Computed values

| Formula | Space group | System | Theory | Remark | Result | experiment |
|---|---|---|---|---|---|---|
| Pt2HgTe3 | P-3m1 | -3% biaxial strain in the (0001) plane, other dimensions held | MACE-MPA-0 (machine-learned potential) | - | strain energy 22.69 meV/atom; average in-plane stress (tensile positive) -4.904 GPa | - |
| NaFeO2 | C2/m | -2% biaxial strain in the (001) plane | r2SCAN | - | computed band gap 0.77 eV | - |
| ordered Ga0.5Al0.5N | P3m1 | - | r2SCAN | - | cell volume per atom 10.9 A^3/atom | - |
| α-Sn | - | +1.6% uniaxial strain along [001], other dimensions held | PET-OMAD-S (machine-learned potential) | without LO-TO splitting | highest Γ-point phonon frequency 180 1/cm | Sn (alpha (diamond cubic), Fd-3m): highest zone-centre phonon = 196.7 cm⁻¹ (film, 300 K, Raman mapping) |
| Co4NiAl5 | P4/m | -3.6% biaxial strain in the (001) plane, other dimensions held | PW91 | - | DOS near EF (about ±0.2 eV) 0.536 states/eV per atom; spin polarisation in the vicinity of the Fermi level 21.27 %; largest single-site spin moment (m_max) 0.182 μ_B | - |
| ordered In0.5Ga0.5N | R-3m | on the lattice of InAlN2 | HSE06@PBE | - | computed minimum direct band gap 1.898 eV | In0.5Ga0.5N (alloy, wurtzite, P63mc): band gap = 1.75 eV (film, 295 K, optical absorption) |
| face-centered cubic Au | - | - | PBE | - | DOS near EF (about ±0.2 eV) 0.292 states/eV per atom; ⟨vF⟩ 13.24 10⁵ m/s; shear modulus (VRH average) 18.32 GPa; E_Hill 52.67 GPa; elastic constant C11 154.4 GPa; elastic constant C12 132.9 GPa | shear modulus = 27.6 GPa, Young's modulus = 79 GPa (fcc, 293 K, annealed), C11 = 186 GPa (single crystal, 298 K, adiabatic), C12 = 157 GPa (fcc, single crystal, 298 K) |
| ordered Ga0.5Al0.5P | R3m | +3.6% shear strain between [0001] and [1-100] | PBEsol | without LO-TO splitting | highest Γ-point phonon frequency 456 1/cm | - |
| hexagonal BN | - | at 3 GPa | GW (G0W0 from PBE) | - | computed minimum direct band gap 4.795 eV | BN (hexagonal (layered), P63/mmc): smallest direct gap = 6.42 eV (film, 300 K, photocurrent excitation spectroscopy) |
| WTiGe2Si2 | P4mm | - | PBEsol | - | cell volume per atom 14.4 A^3/atom | - |
| TaNbVN3 | P-6 | - | PET-OMat-S (machine-learned potential) | - | bulk elastic modulus 277 GPa | - |
| WMo2VS8 | Imm2 | - | GFN1-xTB (tight binding) | doubtful: it relaxed to a cell whose proportions differ from the given one's by over 8%; without LO-TO splitting | highest Γ-point phonon frequency 412 1/cm | - |